First-principles data

formula & space group & system & functional & result & experiment \\
\hline
Y3Ni & Pnma & treated as non-magnetic & DFT (r2SCAN) & volume 27 Å³/atom & - \\
Li2Ni2O3 & Pmmm & - & DFT (r2SCAN) & volume 9 Å³/atom & - \\
Li2CuP & P63/mmc & - & DFT (r2SCAN) & net magnetic moment 0.0 μB/atom & - \\
silicon containing 10^18.8 boron atoms per cm³ as grown in a 10^0 bar hydrogen ambient at 610 °C & - & - & r²SCAN & log10 of the holes per cm³ 18.80; acceptor level 0.0274 eV; supersaturation 0.00741 eV & - \\
ScAlCO & P63mc & gap: HSE06 & the Bethe-Salpeter equation (on r²SCAN's bands) & binding energy of the lowest singlet exciton by the Bethe-Salpeter equation 0.220 eV; height of the first bright exciton above the lowest singlet 28 meV; total oscillator strength of the first bright exciton 0.45 per nm³; best-polarised oscillator strength of the first bright exciton 1.3 per nm³; height of the lowest singlet exciton above the lowest triplet 60.9 meV & - \\
wurtzite gallium phosphide & - & - & r²SCAN+rVV10 & volume 20 Å³/atom & GaP (F-43m): volume 20.24 Å³/atom (diffraction) \\
ScCoGa5 & P4/mmm & - & DFT (r2SCAN) & density 6.81 g/cm³; energy above competing phases -22 meV/atom; cohesive energy 3.71 eV/atom; states at Fermi level 0.29 per eV per atom & - \\
KGaGeTe4 & I-4 & - & DFT (r2SCAN) & density 4.33 g/cm³; energy above competing phases 29 meV/atom; cohesive energy 2.86 eV/atom & - \\
C14 ZrOs2 & - & (0001)-oriented surface & DFT-PBE & surface energy 2.7 J/m2 & - \\
Er5Pt3 & P63/mcm & - & DFT (r2SCAN) & formation energy -1.1 eV/atom & - \\
GaO(OH) & Cmc21 & - & DFT (r2SCAN) & density 4.82 g/cm³; energy above competing phases 18 meV/atom; cohesive energy 4.42 eV/atom & GaO(OH) (orthorhombic, Pnma): density 5.2 g/cm³ \\
Sn impurity in Al20Ga28N48 strained by +2% & - & - & HSE (32% exact exchange) with Kumagai-Oba charge correction & (+/−) depth -0.0336 eV; correlation energy U 0.148 eV; optical ionisation energy 1.37 eV & - \\